Q: What does PBE give for As2 Ga1 In3 Sb2 in R3m?
A: The energy of formation is -0.16 eV/atom.

Q: What does PBEsol give for Al1 Co3 Cu4 in P3m1?
A: The energy of formation is 0.08 eV/atom.

Q: What does PBE give for O1 Sn1 Ti1 in P3m1?
A: The energy of formation is -1.47 eV/atom.

Task: estimate the PBEsol result for 2H-CuInO2 in P63/mmc.
Answer: energy of formation -1.19 eV/atom

Task: estimate the PBEsol result for Be3 F3 N1 in Pm-3m.
Answer: energy of formation -2.15 eV/atom

Task: estimate the MACE-MPA-0+D3(BJ) (machine-learned potential) result for Be3 Cd2 S7 Zn2 in R3m.
Answer: energy of formation -0.83 eV/atom

Task: estimate the rev-vdW-DF2 result for Fe1 Ni1 S1 Se1 in Pmm2.
Answer: energy of formation -0.41 eV/atom

Q: What does PBE give for Si3 Ta2 V3 in Ibam?
A: The energy of formation is -0.57 eV/atom.

Task: estimate the PBEsol result for Ruddlesden-Popper Ba2ZrO4 in I4/mmm (remark: doubtful: it includes the strain energy of another functional's geometry).
Answer: energy of formation -3.15 eV/atom

Q: What does LDA give for Al1 Ga1 N6 Sc4 in C2 (remark: doubtful: it includes the strain energy of another functional's geometry)?
A: The energy of formation is -1.85 eV/atom.

Task: estimate the PBEsol result for K1 Nb1 O3 in R-3.
Answer: energy of formation -2.58 eV/atom
As measured, K1 Nb1 O3 (orthorhombic perovskite, Amm2) has a formation enthalpy of -1336 kJ/mol, or -2.769 eV/atom (powder, 298 K, oxide melt solution calorimetry with thermochemical cycle).

Task: estimate the r²SCAN+rVV10 result for Se1 Te7 V3 W1 in Pm.
Answer: energy of formation -0.32 eV/atom

Q: What does MACE-MPA-0 (machine-learned potential) give for Zn3Ge2 in P4/mbm?
A: The energy of formation is 0.21 eV/atom.

Task: estimate the AM05 result for TiTaGe2Si2 in F222.
Answer: energy of formation -0.51 eV/atom

Q: What does PBEsol give for Mn3Ni2AgP3 in Amm2?
A: The energy of formation is -0.32 eV/atom.

Task: estimate the WC result for Hf1 Mg1 Si1 in P63/mmc.
Answer: energy of formation -0.19 eV/atom

Task: estimate the PET-OMAD-S (machine-learned potential) result for Br1 I2 Tl3 in P-6m2.
Answer: energy of formation -0.74 eV/atom

Q: What does PBE give for As4 Cd1 In4 O1 in R3m?
A: The energy of formation is -0.33 eV/atom.

Task: estimate the PBEsol result for Al3 Ga2 N6 Y1 in P3m1.
Answer: energy of formation -0.90 eV/atom

Task: estimate the TPSS result for F2 Hf1 N2 Zr1 in P-4m2.
Answer: energy of formation -2.36 eV/atom

Task: estimate the PET-MAD-S 1.6 (machine-learned potential) result for Ag3 In4 in Amm2.
Answer: energy of formation 0.00 eV/atom

Task: estimate the LAK result for O5 Sn1 W1 in I4mm (remark: doubtful: it includes the strain energy of another functional's geometry).
Answer: energy of formation -1.96 eV/atom

Q: What does MACE-MPA-0 (machine-learned potential) give for Cu4 Ge1 P10 in R3m?
A: The energy of formation is -0.11 eV/atom.

Q: What does PBE give for NaCl-type CuCl?
A: The energy of formation is -0.24 eV/atom.
In the lab, CuCl (F-43m) shows a formation enthalpy of -33 kcal/mol (298 K).

Q: What does optB88-vdW give for As1 Se4 V1 in P-6m2 (remark: doubtful: it includes the strain energy of another functional's geometry)?
A: The energy of formation is -0.23 eV/atom.

Q: What does SevenNet-l3i5 (machine-learned potential) give for Ba3 Hf1 O9 Pb2 in P4/mmm?
A: The energy of formation is -2.25 eV/atom.

Q: What does PBE give for O5 Ta2 in Pbam (remark: doubtful: it includes the strain energy of another functional's geometry)?
A: The energy of formation is -2.88 eV/atom.
Experimentally, O5 Ta2 (phase not stated) has a formation enthalpy of -489 kcal/mol (298 K).

Q: What does r²SCAN+rVV10 give for Ag3 Pt3 Si2 in Pmmm (remark: doubtful: it includes the strain energy of another functional's geometry)?
A: The energy of formation is -0.05 eV/atom.

Task: estimate the r2SCAN result for B2 CuZn.
Answer: energy of formation -0.10 eV/atom
Experiment gives it a formation enthalpy of -23.45 kJ/mol (β′, 298 K).

Q: What does PBE give for Zn4GeSiO8 in I-4 (remark: doubtful: it includes the strain energy of another functional's geometry)?
A: The energy of formation is -1.73 eV/atom.

Q: What does PBE give for Ga7P4Sb3 in Cm (Cm order with 57% unlike pairs)?
A: The energy of formation is -0.26 eV/atom.

Task: estimate the r2SCAN result for Ag1 Lu1 O12 Ta4 in P-1 (remark: doubtful: it includes the strain energy of another functional's geometry).
Answer: energy of formation -2.96 eV/atom